* Cu2In2SeS3 (space group C2): HSE06 calculated smallest valence-to-conduction band separation at the same k-point 1.18 eV, density 4.94 g/cm3, ΔE vs. competing phases 4 meV per atom [lab value: CuInSe0.5S1.5 (alloy, I-42d): band gap 1.33 eV (film, 295 K, optical transmission)]
* Ba4CeMn3O12 (space group R-3m): r2SCAN+U calculated smallest valence-to-conduction band separation at the same k-point 2.36 eV
* SrVS3 (space group Cmc21): HSE06 calculated smallest valence-to-conduction band separation at the same k-point 2.00 eV
* TmBiO3 (space group R3c): PBE0 (remark: 4f levels left out) calculated smallest valence-to-conduction band separation at the same k-point 5.34 eV